Calculated properties

According to SevenNet-0 (machine-learned potential), rhombohedral InGa$_6$Sb$_5$As$_2$ [No. 160] has a cell volume per atom of 29.0 Å3/atom.
At the PET-OMAD-S (machine-learned potential) level, Ga3AlPSb3 [R3m] (+0.5% biaxial strain in the (0001) plane) shows a cell volume per atom of 26.7 Å3/atom.
At the PET-OMat-S (machine-learned potential) level, ZrCoNi2Al4 [P4/mmm] shows a cell volume per atom of 13.9 Å3/atom.
At the DFT-r2SCAN level, Li2MgCoN2 [R3m] (remark: not the ground state; doubtful) shows a cell volume per atom of 9.7 Å3/atom.
According to DFT-HSE06, SnSi3Se8 [C2] has a cell volume per atom of 28.4 Å3/atom.
According to DFT-PBEsol, Pb2Hg2SSe3 [Cm] has a cell volume per atom of 25.5 Å3/atom.
At the DFT-r2SCAN level, monoclinic ordered Nb$_{0.3}$Ta$_{0.7}$ [No. 12] shows a cell volume per atom of 18.1 Å3/atom.
At the DFT-PBEsol level, LaGaAsBi [C2221] shows a cell volume per atom of 25.8 Å3/atom.
According to PET-OMAD-S (machine-learned potential), hexagonal SrMgGa$_4$ [No. 191] has a cell volume per atom of 20.7 Å3/atom.
According to DFT-PBEsol, orthorhombic ordered ZnSe$_{0.25}$Te$_{0.75}$ [No. 65] has a cell volume per atom of 21.6 Å3/atom.
At the DFT-HSE06 level, orthorhombic SnZrO$_3$ [No. 38] ((010)-plane biaxial strain: +1%) shows a cell volume per atom of 14.6 Å3/atom.
As measured, C8H6N2O2S4 (P-1) at ambient pressure has a volume of 12.81 Å³/atom (298 K, diffraction). According to HSE06+D3, triclinic C$_8$H$_6$N$_2$O$_2$S$_4$ [No. 2] (pressure: 6 GPa) has a cell volume per atom of 9.9 Å3/atom.
At the MACE-MPA-0 (machine-learned potential) level, monoclinic Ni$_3$InSn$_3$ [No. 8] shows a cell volume per atom of 18.3 Å3/atom.
According to MACE-MPA-0 (machine-learned potential), Rh6NiPt [Cmmm] has a cell volume per atom of 14.0 Å3/atom.
According to DFT-r2SCAN, cubic Au$_2$CoSn [No. 216] (remark: doubtful) has a cell volume per atom of 17.6 Å3/atom.
According to DFT-PBEsol, tetragonal ordered W$_{0.5}$Mo$_{0.5}$O$_3$ [No. 123] (pressure: 2.5 GPa) has a cell volume per atom of 13.6 Å3/atom.
At the SevenNet-l3i5 (machine-learned potential) level, tetragonal HfZrRuNi [No. 99] shows a cell volume per atom of 17.2 Å3/atom.
At the DFT-r2SCAN level, rhombohedral PdNi$_2$Si$_4$ [No. 166] shows a cell volume per atom of 13.6 Å3/atom.
When unstrained C4H5N3O5 (P-1) is measured, the volume is 9.84 Å³/atom (170 K, diffraction). According to r²SCAN+D4, triclinic C$_4$H$_5$N$_3$O$_5$ [No. 2] ((001)-plane biaxial strain: -2.4%) has a cell volume per atom of 9.2 Å3/atom.
At the DFT-PBEsol level, La6Co2Pd [P-31m] shows a cell volume per atom of 30.2 Å3/atom.
According to CHGNet 0.3.0 (machine-learned potential), trigonal CuMoF$_6$ [No. 143] has a cell volume per atom of 14.2 Å3/atom.
According to PET-MAD-S 1.6 (machine-learned potential), tetragonal La$_2$BiAs [No. 123] (pressure: 1.5 GPa) has a cell volume per atom of 31.9 Å3/atom.
At the BEEF-vdW level, orthorhombic Zr$_3$CuAs [No. 63] shows a cell volume per atom of 20.6 Å3/atom.
At the DFT-r2SCAN level, orthorhombic FeCuSi [No. 63] (pressure: 4 GPa) shows a cell volume per atom of 11.3 Å3/atom.
At the DFT-HSE06 level, tetragonal Pb$_2$LiCuS$_2$F$_2$ [No. 115] ((001)-plane biaxial strain: -1.2%) shows a cell volume per atom of 17.2 Å3/atom.
According to PET-MAD-S 1.6 (machine-learned potential), monoclinic Ca$_3$Ga$_4$Si$_2$ [No. 12] (+2% [100] uniaxial strain) has a cell volume per atom of 22.1 Å3/atom.
According to DFT (LDA), SnPtS3Te [P3m1] (+1.6% uniaxial strain along [11-20]) has a cell volume per atom of 21.3 Å3/atom.
According to PET-MAD-S 1.6 (machine-learned potential), tetragonal ordered Ga$_{0.6}$Al$_{0.4}$As [No. 119] ((001)-plane biaxial strain: -2%) has a cell volume per atom of 22.4 Å3/atom.
According to MACE-MPA-0 (machine-learned potential), tetragonal Nd$_2$InNO$_3$ [No. 107] has a cell volume per atom of 15.5 Å3/atom.
At the r²SCAN+D3(BJ) level, ZrTi4Se10 [P-3m1] shows a cell volume per atom of 22.5 Å3/atom.
According to DFT-r2SCAN, La3CoGa5 [P-62m] has a cell volume per atom of 21.9 Å3/atom.
According to OFR2, monoclinic Ag$_2$HgSnSTe$_3$ [No. 8] ((010)-plane biaxial strain: -1.6%) has a cell volume per atom of 29.9 Å3/atom.